When bulk Ca2CuO2Cl2 (I4/mmm) is measured, the band gap is 2.0 eV (single crystal, 77 K, scanning tunnelling spectroscopy). Calculations on the (100) surface plane of calcium copper oxychloride (Ca$_{2}$CuO$_{2}$Cl$_{2}$) [#139] (d$_{slab}$ = 9.6 Å) with HSEsol yield a calculated band gap of 0.00 eV.

With DFT-HSE06, we obtain for HfAu4 [Fmmm] a calculated band gap of 0.00 eV.

With PBEsol+SOC, we obtain for Sc$_{3}$Si$_{5}$ [#189] a calculated band gap of 0.00 eV.

Calculations on a (0001)-oriented Ag$_{3}$Ga$_{2}$ surface [#148] (d$_{slab}$ = 10.7 Å) with MS-PBEl yield a calculated band gap of 0.00 eV.

With HISS, we obtain for TaW [Fd-3m] a calculated band gap of 0.00 eV.

With TASK, we obtain for Ba$_{2}$Sc$_{2}$Au$_{2}$Te$_{5}$Se [#6] a calculated band gap of 0.73 eV.

Calculations on Ti3FeCoIr [I4/mmm] with PBEsol+DMFT yield a calculated band gap of 0.00 eV.

With DFT-HSE06, we obtain for a (10$\bar{1}$0)-oriented Cu$_{2}$Al surface [#164] (d$_{slab}$ = 7.1 Å) a calculated band gap of 0.00 eV.

With WC, we obtain for Mg4HfZr3Rh4Ga4 [P-43m] a calculated band gap of 0.00 eV.

With vdW-DF-C09, we obtain for a (010)-oriented Lu$_{2}$Pt surface [#62] (d$_{slab}$ = 9.2 Å) a calculated band gap of 0.00 eV.

Calculations on SnBiAs$_{3}$S$_{7}$ [#8] with LC-ωPBE (remark: doubtful: the k-mesh, or the interpolation on it, may be too coarse) yield a calculated band gap of 5.65 eV.

With DFT-HSE06, we obtain for a (10$\bar{1}$0)-oriented RuCoCu surface [#164] (d$_{slab}$ = 6.7 Å) a calculated band gap of 0.00 eV.

Calculations on the (11-20) surface of Fe3Ga2 [R-3m] (6.1 Å film) with vdW-DF-cx yield a calculated band gap of 0.00 eV.

In the lab, bulk TaRhP (C37 (Co2Si type), Pnma) shows a band gap of 0 eV (a metal, no gap). With DFT-HSE06, we obtain for a (001)-oriented TaRhP surface [#62] (d$_{slab}$ = 10.7 Å) a calculated band gap of 0.00 eV.

Calculations on a (010)-oriented HgSn$_{3}$SbAs surface [#11] (d$_{slab}$ = 8.2 Å) with HISS yield a calculated band gap of 0.00 eV.

Calculations on the (111) surface of Fr2PdBr6 [Fm-3m] (18.6 Å film) with DFT-PBEsol yield a calculated band gap of 0.85 eV.